First-principles data

SnSSe (P-3m1)
functional: PBE+D3(BJ)
calculated smallest direct gap: 1.147 eV

GeSc2Se2Te2, two-dimensional structure
functional: PET-MAD-S 1.6 (machine-learned potential)
remark: doubtful: it includes the strain energy of another functional's geometry
ΔHf: -1.2 eV per atom

Na (C2/m)
functional: PW91
DOS near EF (about ±0.2 eV): 0.456 states/eV per atom
mean Fermi velocity ⟨vF⟩: 10.38 10⁵ m/s
polarization-averaged intraband plasma energy: 6.143 eV
direction-averaged resistivity scaling figure of merit (ρ0λ): 14.04 10⁻¹⁶ Ω m²
energy relative to the body-centred cubic (bcc) structure: -3.76 meV atom⁻¹
lab value: Na (Im-3m): plasma energy = 5.7 eV (Drude fit to optical data)

HfSnO4 (Cmmm), biaxial ε∥ = -0.8%, (010) plane
functional: PBEsol
V/N: 12 Å3/atom

SnGeSe2 (R-3m)
functional: PBEsol
lowest Γ-point phonon frequency excluding acoustic modes (imaginary reported as negative): -41.98 1/cm

ZrVSiGe (Pmm2)
functional: PBE
V/N: 17 Å3/atom

Cd4Te3Se (P-43m), -3% biaxial strain in the (111) plane
functional: PET-OMAD-S (machine-learned potential)
V/N: 32 Å3/atom

TlSbSn2O6 (Amm2)
functional: MACE-MPA-0 (machine-learned potential)
V/N: 14 Å3/atom

B4Si (R-3m)
functional: r2SCAN
V/N: 9 Å3/atom

fcc Fe (Fm-3m)
functional: PBEsol
remark: not the ground state
DOS near EF (about ±0.2 eV): 1.604 states/eV per atom
mean Fermi velocity ⟨vF⟩: 3.823 10⁵ m/s
spin polarisation in the vicinity of the Fermi level: -8.35 %
Young's modulus E in the Hill approximation: 465.2 GPa
C11: 419.1 GPa
C44: 265.2 GPa
lab value: Young's modulus = 120 GPa (austenite (fcc), 1185 K, dynamic technique), C11 = 154 GPa (fcc, 1428 K), C44 = 77 GPa (γ (fcc), single crystal, 1428 K, adiabatic, approximate)

Co3Ir (P-6m2)
functional: PBEsol
V/N: 12 Å3/atom

Ag3Co3CrO8 (R-3m)
functional: PBE+U
V/N: 11 Å3/atom